Simulation summary

formula	symmetry	system	functional	computed band gap [eV]	experiment
In2GaSb3	#156	-	WC	0.00	-
CuBiO2	Immm	-1.5% biaxial strain in the (010) plane	DFT (PBEsol)	0.58	-
Sc2GaN3	#164	-	GW (G0W0@PBE)	1.74	-
In6PAs5	#156	-	B3LYP	0.75	-
BiSbSe2Te	#160	-	HSE03	0.59	BiSbSe2Te (tetradymite solid solution, R-3m): band gap 0.3 eV (77 K, scanning tunneling spectroscopy)
Li2AgAl	#225	on the lattice of Li2AgSn	DFT (r2SCAN)	0.00	-
InGa3Se3S	#156	-	HSE06@PBE	1.41	-
InGa2AlP4	#6	-	DFT (PBE)	1.07	-
TiO2-II	Pbcn	-1% uniaxial strain along [001]	r2SCAN0	5.33	TiO2 (Pbcn): band gap 3.18 eV (powder, nanostructure, valence-loss EELS and UV-VIS diffuse reflectance)
In3GaN3As	#38	-	TPSS	0.00	-
Hf3TiSi4	#65	-	AM05	0.00	-
Ga5AlP6	#8	-	HSE06@PBE	2.23	-
YSi2NbO8	#82	-3.6% biaxial strain in the (001) plane	mBJ	3.68	-
ZnAl2Se4 (zinc aluminum selenide)	-	nanosheet	HSE06@PBE	2.09	-
WCo2Al	#225	spins ferromagnetic	DFT (PBEsol)	0.00	-
Pd4GeSi3	Pm	+2% uniaxial strain along [100], other dimensions held	DFT (PBEsol)	0.00	-